DFT results

Task: estimate the HSE06 hybrid DFT result for ordered PbZr₀.₅Ti₀.₅O₃ (space group P4mm, #99).
Answer: calculated band-gap energy 2.9 eV

Q: What does DFT-LDA give for BiSbBr (space group Cm, #8) (remark: doubtful: the gap is so narrow that the bands may be crossed or inverted)?
A: The calculated band-gap energy is 0.1 eV.

Q: What does PBE0@PBE give for GaAlSb2 (space group Cm) (+1.6% uniaxial strain along [001])?
A: The calculated band-gap energy is 1.5 eV.

Task: estimate the DFT (PBEsol) result for Tl₃Ge (space group P6₃/mmc, #194) (on the lattice of Tl3Pb).
Answer: calculated band-gap energy 0.0 eV

Q: What does DFT (PBE) give for NbSi4C5 (space group I-4m2) (+1% uniaxial strain along [001])?
A: The calculated band-gap energy is 0.0 eV.

Task: estimate the PW91 result for silver vanadium trioxide (AgVO₃) (space group Fd3̄m, #227) (on the lattice of AgTaO3).
Answer: calculated band-gap energy 0.6 eV

Q: What does DFT-LDA give for ordered Mg₀.₅Cd₀.₅Te (space group P3m1, #156)?
A: The calculated band-gap energy is 1.3 eV.

Q: What does DFT (PBEsol) give for HfZrTi2W8 (space group P3m1) (-1.2% biaxial strain in the (0001) plane)?
A: The calculated band-gap energy is 0.0 eV.

Task: estimate the DFT-LDA result for RuNiSi (space group F4̄3m, #216).
Answer: calculated band-gap energy 0.0 eV

In the lab, unstrained NbAl3 (phase not stated) shows a band gap of 0 eV (metallic, no gap).
Task: estimate the DFT (PBEsol) result for D022 niobium trialuminide (+3.6% uniaxial strain along [001], other dimensions held).
Answer: calculated band-gap energy 0.0 eV

Task: estimate the DFT (PBEsol) result for NbMoN2 (space group P-3m1) (+3% uniaxial strain along [0001], other dimensions held).
Answer: calculated band-gap energy 0.0 eV

As measured, unstrained Zn2SiO4 (willemite, R-3) has a band gap of 5.4 eV.
Task: estimate the r2SCAN meta-GGA result for zinc orthosilicate-II (+0.75% biaxial strain in the (001) plane).
Answer: calculated band-gap energy 3.3 eV

Task: estimate the HSE06@PBE result for HfZr2O6 (space group C2) (-1% uniaxial strain along [001]).
Answer: calculated band-gap energy 6.1 eV

In the lab, unstrained CeO2 (Fm-3m) shows a band gap of 3.2 eV (approximate value).
Q: What does HSE06 hybrid DFT give for cubic ceric oxide (+1% uniaxial strain along [110])?
A: The calculated band-gap energy is 3.4 eV.

Task: estimate the HSE06 hybrid DFT result for B3AlP4 (space group P-4m2).
Answer: calculated band-gap energy 1.1 eV

Q: What does DFT (PBEsol) give for Nb2Si4C3Ge3 (space group P3m1)?
A: The calculated band-gap energy is 0.0 eV.

In the lab, TiO2 (anatase, I41/amd) shows a band gap of 3.2 eV (bulk).
Q: What does GW (G0W0 from PBEsol) give for baddeleyite-type TiO2 (space group P21/c)?
A: The calculated band-gap energy is 3.7 eV.

Task: estimate the DFT-LDA result for Zr₄WC₅ (space group R3̄m, #166).
Answer: calculated band-gap energy 0.0 eV

In experiments on Li2O (Fm-3m) at ambient pressure, the band gap is 8.0 eV (single crystal).
Task: estimate the DFT (PBEsol) result for dilithium oxide (Li₂O) (space group Fm3̄m, #225) (at 3 GPa).
Answer: calculated band-gap energy 5.2 eV

Task: estimate the DFT (PBE) result for TaNb₆C₇ (space group R3̄m, #166) (+2% uniaxial strain along [11-20]).
Answer: calculated band-gap energy 0.0 eV

Q: What does r2SCAN meta-GGA give for ordered Sr₀.₅Ca₀.₅Hf₀.₅Ti₀.₅O₃ (space group F4̄3m, #216) (on the lattice of SrCaHfZrO6)?
A: The calculated band-gap energy is 2.7 eV.

Task: estimate the HSE06@PBE result for Cd3STe2 (space group Cm) (+2.4% biaxial strain in the (001) plane, other dimensions held).
Answer: calculated band-gap energy 0.8 eV

As measured, ZnS (P63mc) has a band gap of 3.85 eV (4H).
Q: What does HSE06@PBE give for 4H-ZnS (space group P63mc)?
A: The calculated band-gap energy is 3.2 eV.

Task: estimate the GW (G0W0 from PBE) result for SnWO5 (space group Pm).
Answer: calculated band-gap energy 1.8 eV

Q: What does DFT (PBE) give for TiGaAl2Sb4 (space group P-4m2)?
A: The calculated band-gap energy is 0.0 eV.

Task: estimate the B3LYP result for strontium cerium oxide (SrCeO₃) (space group P3m1, #156) (+1.6% biaxial strain in the (0001) plane).
Answer: calculated band-gap energy 3.6 eV

Q: What does DFT-LDA give for TiNb₃Co₄ (space group P4/mmm, #123)?
A: The calculated band-gap energy is 0.0 eV.

Q: What does r2SCAN meta-GGA give for Li₇SbO₆ (space group R3, #146) (+2.4% shear strain between [1-100] and [11-20])?
A: The calculated band-gap energy is 4.4 eV.

As measured, NiSb2O6 (tetragonal trirutile, P42/mnm) has a band gap of 3.2 eV (powder, nanostructure, UV-vis absorption).
Task: estimate the HSE03 result for nickel(II) antimonate (NiSb₂O₆) (space group P3̄1m, #162) (on the lattice of NiAs2O6).
Answer: calculated band-gap energy 3.6 eV

Measurements on TlPbI3 (Cmcm) find a band gap of 2.25 eV (single crystal).
Task: estimate the HSE06@PBE result for thallium lead triiodide (TlPbI₃) (space group Cmcm, #63).
Answer: calculated band-gap energy 2.8 eV

Task: estimate the r2SCAN+rVV10 result for a two-dimensional structure of TiPtSTe₃ (-0.75% biaxial strain in its plane).
Answer: calculated band-gap energy 0.0 eV

Q: What does LAK give for NbCrN2 (space group P-6m2) (on the lattice of NbVN2)?
A: The calculated band-gap energy is 0.0 eV.